DFT results

We ran PBEsol, at 300 K with vibrations on PtS-type PtO and found that its vibrationally corrected PBEsol equilibrium volume at 300 K is 12.78 Å³/atom. In experiments on it, the volume is 12.34 Å³/atom (diffraction).

We ran r2SCAN+rVV10 on TlCa2BiS4 in Cmmm and found that its calculated E_gap is 0.5 eV.

We ran DFT-LDA on HgTaS2 in P-6m2 and found that its total magnetic moment per atom is 0.0 μB/atom.

We ran Boltzmann equation in PET-MAD, on a structure that the potential relaxed and DFT didn't on layered LiCoO2 in R-3m (temperature: 300) and found that its average lattice thermal conductivity at 300 K from the Boltzmann transport equation with a machine-learned potential is 23.30 W m-1 K-1, its largest principal value of the lattice thermal conductivity tensor at 300 K (machine learning interatomic potential, phonon BTE) is 31.56 W m-1 K-1, its lattice thermal conductivity along the least conductive direction at 300 K (BTE, machine-learned potential) is 6.77 W m-1 K-1, its ratio of largest to smallest principal lattice thermal conductivity at 300 K from the phonon Boltzmann equation with a machine-learnt potential is 4.66, its κL,avg (300 K, isotopically pure, BTE, MLIP) is 23.60 W m-1 K-1 and its average phonon linewidth as a percentage of frequency at 300 K from a BTE calculation with a machine learning potential (MLP) is 1.8 %. When it is measured, the thermal conductivity is 4 W/(m K) (polycrystal, 280 K, steady-state).

We ran r2SCAN+rVV10 on Cd2At2IO9(IO3) in P21 and found that its mass per unit volume is 6.64 g/cc and its ΔE vs. competing phases is 12 meV per atom.

We ran r2SCAN meta-GGA on LiScZn2Si2 in P-3m1 and found that its mass per unit volume is 4.22 g/cc, its ΔE vs. competing phases is 21 meV per atom, its cohesive energy of the solid is 3.37 eV per atom and its DOS at the Fermi level is 0.20 per eV per atom.

We ran a symmetry test for polarity (on r2SCAN's structure) on LiBe2BS4 in I-42m and found that its intrinsic ferroelectric switching field Esw is 0.0 MV/cm.

We ran r2SCAN+rVV10 on CsIBr2 in Pnma (temperature: 300) and found that its κL along the highest-κ direction at 300 K (r2SCAN, BTE) is 0.32 W m-1 K-1, its minimum over directions of the lattice thermal conductivity κl at 300 K from r2SCAN Boltzmann transport is 0.26 W m-1 K-1, its ratio of maximum to minimum directional lattice thermal conductivity at 300 K from the Boltzmann transport equation with the r2SCAN functional is 1.21, its Tr(κL)/3 of the isotopically pure material at 300 K (BTE, r2SCAN functional) is 0.28 W m-1 K-1, its mean phonon Γ/ω (r2SCAN+vdW, 300 K) is 6.7 % and its proportion of κ_lat due to interband phonon tunnelling at 300 K (r2SCAN with vdW interactions) is 32 %.

When Na3Li5Si2O8 in C2/c is calculated with r2SCAN, of the electrons alone, at long wavelengths, the RI is 1.569 and the birefringence is 0.008.

We ran linear response in PBEsol on PdSbTe in P213 and found that its electron-phonon coupling constant is 0.35.

When CuSe in P4/nmm is calculated with phonons alone in PBEsol, at 300 K, the electron mean free path at 300 K is 4.7 nm.

When ZrICl in P21/m is calculated with HSE06+D3, the calculated lowest direct bandgap is 0.83 eV, the mass per unit volume is 5.53 g/cc and the ΔE vs. competing phases is 84 meV per atom.

When Hf2Zr3Si3B in P63/mcm is calculated with r2SCAN meta-GGA, the mass per unit volume is 7.79 g/cc, the ΔE vs. competing phases is 90 meV per atom, the cohesive energy of the solid is 6.40 eV per atom and the DOS at the Fermi level is 0.60 per eV per atom.

We ran r2SCAN+rVV10 on Th2N2Se in P-3m1 and found that its total magnetic moment per atom is 0.0 μB/atom.

When BaAl2TeI6 in P1 is calculated with r2SCAN meta-GGA, the formation energy is -1.1 eV per atom.

When BaHg2Tl6 in P-31m (wavelength: 633, thickness: 10) is calculated with r2SCAN, for the best-conducting or the mean polarisation, the lowest plasmon energy for the most conductive or the average polarisation is 10.13 eV.

We ran r2SCAN meta-GGA on Ba4AlSi3 in Pmc21 and found that its calculated E_gap is 0.0 eV.

We ran r2SCAN+rVV10 on cubic perovskite CsSnBr3 and found that its average volume per atom is 38 Å³/atom.

When Ti2Cu2SiP in P4mm is calculated with anisotropic Eliashberg theory in r2SCAN, the r2SCAN superconducting critical temperature from the anisotropic Eliashberg equations is 0.0 K.

When Pd2TlIn in Fm-3m is calculated with r2SCAN meta-GGA, the flat-surface absorptance averaged over the solar spectrum is 34 %, the localized surface plasmon resonance quality factor −ε1/ε2 at 633 nm is 0.47, the optical reflectance for 633 nm light is 59 % and the visible light transmittance of a film 10 nm thick is 31 %.

We ran r2SCAN, averaged at 300 K on LuAsO4 in I41/a and found that its mean hole effective mass mh* is 3.39 mₑ.

We ran PBE0 on RbHTeO3 in P1 and found that its calculated E_gap is 5.7 eV.

When Rb2LiTeBr in P4/nmm is calculated with r2SCAN meta-GGA, the total magnetic moment per atom is 0.0 μB/atom.

When ZnAlPS in R3m is calculated with r2SCAN meta-GGA, the mass per unit volume is 3.22 g/cc, the ΔE vs. competing phases is -6 meV per atom and the cohesive energy of the solid is 3.72 eV per atom.

We ran r2SCAN+rVV10 on HfCuSi2 in P4/nmm and found that its average volume per atom is 15 Å³/atom.

When Cs2LaAcO4 in P-3m1 is calculated with HSE06 hybrid DFT, the formation energy is -2.6 eV per atom.

We ran r2SCAN+U on Li2CrF5 in C2/m and found that its total magnetic moment per atom is 0.0 μB/atom.

When Ca2Ag2I in R-3m is calculated with r2SCAN+rVV10, for the best-conducting or the mean polarisation, the lowest plasmon energy for the most conductive or the average polarisation is 9.44 eV.

We ran HSE06 hybrid DFT on NaAcTe2 in R-3m and found that its formation energy is -1.6 eV per atom.

We ran r2SCAN+rVV10 on Rb2AgSbCl6 in Fm-3m and found that its effective mass of electrons is 0.37 mₑ.

When NaSc(SO4)2 in R3 is calculated with r2SCAN+rVV10 (remark: without LO-TO splitting), the ω_max(Γ) is 1327 cm-1.

We ran r2SCAN meta-GGA on Ba2P2Se6 in P21/c and found that its total magnetic moment per atom is 0.0 μB/atom.